[DFT-HSE06] Mn2FeNi(100) surface (I-4m2, #119), t_film = 7.0 Å: magnetization M = 2.90 μB/atom
[N12] TiTaRu6 (P4/mmm, #123), neutral v_{Ta} defect, 32-atom host supercell: density of states within about 0.4 eV of the Fermi energy = 1.294 states/eV per atom
[optPBE-vdW] ZrCoGe(010) surface (Pnma, #62), t_film = 7.8 Å (remark: doubtful: it includes the strain energy of another functional's geometry): surface energy = 2.14 J/m2
[MGGAC] La2AgIn3(11-20) surface (P3m1, #156), t_film = 9.8 Å: vacuum work function = 3.81 eV
[DFT-r2SCAN] PbSnO3 (R-3, #148): cell volume per atom = 17.4 Å³/atom [measured: PbSnO3 (Fd-3m): volume 15.39 Å³/atom (diffraction)]
[HSE06+D3(BJ)] SnPt3SSe7 (P3m1, #156), neutral v_{Se} defect (site 4 of 7), 36-atom supercell, referenced to the pure elements (remark: doubtful: it includes the strain energy of another functional's geometry): defect formation enthalpy ΔHf = 2.49 eV
[r2SCAN+SOC] Mg2PdAu6(010) surface (C2/m, #12), t_film = 7.9 Å: vacuum work function = 4.47 eV
[DFT-PBEsol] MgMo2Si2 (P4/mbm, #127): lowest zone-center optical phonon frequency (negative if imaginary) = 150.0 1/cm
[DFT-r2SCAN] CsK5S6 (Amm2, #38) (remark: doubtful): hole effective mass mh* harmonically averaged over directions = 2.764 m₀
[optB88-vdW] WSTe (Pm, #6), 2D slab, N = 2 layers: E_vac − E_CBM = 3.97 eV
[PET-OMAD-S (machine-learned potential)] KCaAs (P4/nmm, #129): incompressibility = 22 GPa
[TASK] Ir4SbAs3S4 (R3, #146): hole effective mass mh* harmonically averaged over directions = 0.531 m₀
[BEEF-vdW] LaPd6Te2(100) surface (I4mm, #107), t_film = 8.2 Å: vacuum work function = 4.38 eV
[DFT-r2SCAN] TiCu2Al (P4mm, #99), neutral v_{Ti} defect (site 1 of 3), 48-atom supercell, referenced to the pure elements: defect formation enthalpy ΔHf = 1.77 eV
[DFT-HSE06] TiAu3Zn2 (P4/mmm), (110) surface, 6.5 Å film: vacuum work function = 4.46 eV
[DFT-HSE06] Ba2YTaO6 (I4/m), (100) surface, 8.9 Å film: mean nearest-neighbour (NN) spacing = 2.098 angstrom, distance between the top and bottom atomic planes of the slab = 8.101 angstrom, minimum atomic pair distance r_min = 1.846 angstrom
[DFT-r2SCAN] Ga3P2As (Pmn2_1, #31), Sb_{As} defect, 1/4 substitution: lattice parameter a = 3.932 angstrom, lattice parameter b = 11.82 angstrom, c-axis lattice parameter = 5.549 angstrom, average of the 4 shortest interatomic distances from the doping site = 2.573 angstrom, lattice volume change on a per-atom basis = 2.102 %
[SCAN+rVV10] Ag2TlAsS4 (I222), (010) surface, 6.8 Å film (remark: doubtful: it includes the strain energy of another functional's geometry): surface energy = 0.29 J/m2
[r2SCAN+SOC] AlB2-type MgB2 (P6/mmm), Br substituting for B, 1 in 48: density of states within about 0.4 eV of the Fermi energy = 0.188 states/eV per atom
[r2SCAN+D3(BJ)-ATM] AgInTiS3 (Cmcm, #63): formation enthalpy = -0.97 eV per atom
[DFT-PBEsol] Li2Ba2SbBi(11-20) surface (P-6m2, #187), t_film = 12.3 Å: E_vac − E_CBM = 2.83 eV
[rVV10] L21 UNi2In, La_{U} defect, 1/8 substitution: density of states within about 0.4 eV of the Fermi energy = 1.474 states/eV per atom, spin polarization near the Fermi level = 35.99 %, total spin moment per cell = 8.77 Bohr magnetons, largest single-site spin moment (m_max) = 1.277 Bohr magnetons
[r2SCAN+SOC] WMoAl2N4(11-20) surface (P3m1, #156), t_film = 4.5 Å: E_vac − E_CBM = 3.37 eV
[TASK] gamma-CsPbI3 (Pnma), (010) surface, 9.5 Å film: E_vac − E_CBM = 1.93 eV